First-principles data

formula & space group & case & measured & method & calculated band gap [eV] \\
\hline
rhombohedral tetraaluminium tricarbide & R-3m & +3% biaxial strain in the (0001) plane & unstrained Al4C3 (R-3m): band gap 2.3 eV (single crystal, optical absorption) & LDA & 1.37 \\